Calculated properties

According to PBEsol, CdCuO₄Zn₂ (No. 6) has a mean density of states in a window of roughly ±0.2 eV centred on EF of 0.403 states/eV per atom, a spin polarisation near the Fermi level of -58.36 % and a largest single-site spin moment (m_max) of 0.500 μ_B.

According to PBE+U, F₆KMgV (No. 74) has a formation energy of -3.43 eV atom⁻¹.

According to LDA, a 2D sheet of ZIS (uniaxial Δa/a0 = +1.5%, with a the shortest lattice vector) has a mean nearest-neighbour (NN) spacing of 2.392 angstrom, a z_max − z_min of the atomic positions of 9.251 angstrom, a smallest first-neighbour distance of indium of 2.385 angstrom, a distance from In to its farthest first-shell neighbor of 2.721 angstrom and a lateral strain ε_lat (in-plane) of -0.791 %.

At the PBE level, Nb8AsP7 (C2) (+1% uniaxial strain along [100]) shows a mean atomic volume of 16.3 Å³/atom.

According to MACE-MPA-0 (machine-learned potential), AlKO₆TaY (No. 99) has a mean atomic volume of 12.1 Å³/atom.

According to rev-vdW-DF2, Ge₂SbScTe₅ (No. 156) has a hole effective mass (harmonic mean over directions) of 0.135 m_e.

According to r²SCAN, CsLiZnF4 (P4/mmm) has a hole effective mass (harmonic mean over directions) of 1.721 m_e.

According to PBEsol, AlBMo MAB phase (No. 63) has a mean atomic volume of 11.5 Å³/atom. Experiment gives it a volume of 11.61 Å³/atom (diffraction).

According to GFN1-xTB (tight binding), Al₂In₃P₅ (No. 160) (uniaxial strain ∥ [0001]: +1.6%) has a mean atomic volume of 24.6 Å³/atom.

At the r²SCAN level, In3PAsSb (Cm) (-1.5% uniaxial strain along [100]) shows an E(ε) − E(0) of 1.867 meV atom⁻¹ and a uniaxial stress σ (positive in tension) of -1.331 GPa.

At the rSCAN level, ZrSn2PtTe8 (C2/m) (remark: doubtful: it includes the strain energy of another functional's geometry) shows a formation energy of -0.37 eV atom⁻¹.

According to SevenNet-l3i5 (machine-learned potential), CdMg₂O₄Zn (No. 12) has a formation energy of -1.89 eV atom⁻¹.

At the PBE level, AuSn2 (Pbca) (-1.5% biaxial strain in the (001) plane) shows a mean density of states in a window of roughly ±0.4 eV centred on EF of 0.412 states/eV per atom, an E(ε) − E(0) of 4.114 meV atom⁻¹ and an average in-plane normal stress (+ tensile, − compressive) of -1.651 GPa.

According to PET-OMAD-S+D3(BJ) (machine-learned potential), MgZnO2 (P3m1) (+3.6% uniaxial strain along [0001]) has a mean atomic volume of 11.8 Å³/atom.

According to PBE, BiHgO₂ (No. 194) (under 3 GPa) has a lattice constant a of 3.592 angstrom, a c-axis lattice parameter of 13.90 angstrom, a crystal density of 9.443 g/cm³, a mean nearest-neighbour (NN) spacing of 2.294 angstrom, a smallest first-neighbour distance of oxygen of 2.258 angstrom and a distance from O to its farthest first-shell neighbor of 2.405 angstrom.

According to PBE+U, Ba₂F₁₀FeMg₂ (No. 12) has a formation energy of -3.74 eV atom⁻¹.

According to MACE-MPA-0 (machine-learned potential), Li₅OSb (No. 216) has a formation energy of -0.88 eV atom⁻¹.

At the MACE-MPA-0 (machine-learned potential) level, Al₂LiNaS₄ (No. 20) shows a lowest zone-center optical phonon frequency (negative if imaginary) of 28.43 1/cm.

According to PBE+D3(BJ), MoSSe (P63mc) has a mean atomic volume of 18.4 Å³/atom.

At the PBE level, BaSc2TiO6 (R32) shows a mean atomic volume of 13.6 Å³/atom.

According to vdW-DF2, HNiSnSr (No. 129) (+1.2% (100) biaxial strain) has a mean density of states in a window of roughly ±0.2 eV centred on EF of 0.343 states/eV per atom.

According to r²SCAN, Al₂AsGa₄P₅ (No. 25) (uniaxial strain ∥ [010]: -1.5%) has a hole effective mass (harmonic mean over directions) of 0.260 m_e.

At the r²SCAN level, O₆Sr₂TiZr (No. 87) (under uniaxial strain of +1% in the [001] direction, other dimensions fixed) shows a mean nearest-neighbour (NN) spacing of 2.114 angstrom, a smallest first-neighbour distance of titanium of 1.964 angstrom and a distance from Ti to its farthest first-shell neighbor of 1.991 angstrom.

At the PBEsol level, As₃Ga₅Sb₂ (No. 8) shows a mean atomic volume of 24.9 Å³/atom.